First-principles data

compound  symmetry  case  theory  result  experimental value
LaAlRu  Imma  -  WC  density of states within about 0.4 eV of the Fermi energy 0.738 states/eV per atom  -
zirconium trichloride  P63/mcm, #193  tungsten on the zirconium site, site fraction 1/6  LDA  density of states within about 0.4 eV of the Fermi energy 0.409 states/eV per atom  -
Ge1 Si3 Sn2  P3m1, #156  neutral germanium interstitial, 24-atom supercell  LDA  density of states within about 0.4 eV of the Fermi energy 0.196 states/eV per atom  -
C1 Mo1 W1  P21212, #18  -  GGA-PBEsol  density of states within about 0.4 eV of the Fermi energy 0.514 states/eV per atom  -
Mg2 Pr1  I41/amd, #141  -  r²SCAN  density of states within about 0.4 eV of the Fermi energy 1.670 states/eV per atom; near-E_F spin polarization 55.53 %; highest spin magnetic moment among all atomic sites 2.235 μB  Mg2 Pr1 (Fd-3m): ordered moment 2 μB (for Pr, neutron powder diffraction)
AlB2-type titanium diboride  P6/mmm, #191  neutral oxygen in an interstitial position, 24-atom supercell  r²SCAN  density of states within about 0.4 eV of the Fermi energy 0.174 states/eV per atom  -
Hf1 S2 Te2 Zr1  Pm, #6  arsenic on the sulfur site (site 2 of 4), 25% As substitution  LDA  density of states within about 0.4 eV of the Fermi energy 0.310 states/eV per atom  -
Fe2 Ni3  Immm, #71  -  WC  density of states within about 0.4 eV of the Fermi energy 0.944 states/eV per atom; near-E_F spin polarization -49.15 %; highest spin magnetic moment among all atomic sites 2.687 μB  -